- ZnHgTe2 (space group P-4m2), under biaxial strain of -3% in the (001) plane: Stillinger-Weber (force field) energy relative to the unstrained cell 10.44 meV/atom, mean in-plane stress, positive in tension -1.714 GPa
- NiIrScMg (space group F-43m): revTPSS density of states within about 0.2 eV of the Fermi level 0.384 states/eV per atom, mean Fermi velocity 4.167 10⁵ m/s
- WCa3O6 (space group C2/m), +1.5% uniaxial deformation along [100]: PET-MAD-S 1.6+D3(BJ) (machine-learned potential) volume 13.0 Å³ per atom; vs measured: unstrained WCa3O6 (P21/c): volume = 12.91 Å³/atom (diffraction)
- ZnCaRb2F6 (space group Fm-3m): AK13 electron effective mass 0.82 electron masses
- TaNi6In (space group P4/mmm): MACE-MPA-0 (machine-learned potential) volume 12.7 Å³ per atom
- MgLaLuSiO6 (space group R3): DFT (LDA) (remark: doubtful: it includes the strain energy of another functional's geometry) formation energy -3.47 eV per atom
- beta-WP2: DFT (PBEsol) lowest optical phonon at the zone centre (negative if imaginary) 163.9 cm⁻¹
- CrS (space group P6_3/mmc), in the CrSe lattice: MACE-MPA-0 (machine-learned potential) lowest optical phonon at the zone centre (negative if imaginary) 73.67 cm⁻¹
- Sn2CdBeSb2As2 (space group Fmm2): DFT (PBEsol) density of states within about 0.4 eV of the Fermi level 0.129 states/eV per atom, shear modulus (Hill average) 26.71 GPa, Young's modulus (Hill average) 68.68 GPa, highest zone-centre vibration of the computed cell 492.1 cm⁻¹, energy of mixing from BeCdSn2As4 and BeCdSn2Sb4 in the I-42m structure 21.52 meV/atom, Poisson's ratio (Hill average) 0.286
- Zn4Cu2Au4ZrHf (space group C2/m): SevenNet-l3i5 (machine-learned potential) (remark: doubtful: it relaxed to a cell whose proportions differ from the given one's by over 8%) bulk modulus 109 GPa
- CuCrSe2 (space group R3m), at 15 GPa: DFT (LDA) density of states within about 0.2 eV of the Fermi level 0.359 states/eV per atom, mean Fermi velocity 2.417 10⁵ m/s, spin polarisation near the Fermi level 20.23 %, largest spin moment on one atom 2.525 μB
- Al5N2P3 (space group R3m): BEEF-vdW volume 16.4 Å³ per atom
- GaSc3O (space group Pmmm): WC calculated band gap 0.00 eV
- Al2CaSi2O8 (space group P-3): DFT (r2SCAN) density 2.767 g/cm³, mean distance to the nearest neighbour 1.694 Å, lattice constant a 5.115 Å, lattice constant c 7.368 Å, mean distance from the Ca site to its 6 nearest neighbours 2.431 Å; vs measured: Al2CaSi2O8 (anorthite, P-1): density = 2.74 g/cm³
- RuGa3 (space group P42/mnm): DFT (PBEsol) calculated smallest direct gap 0.719 eV
- Ti4InC2As (space group P-6m2): HSE12s calculated band gap 0.00 eV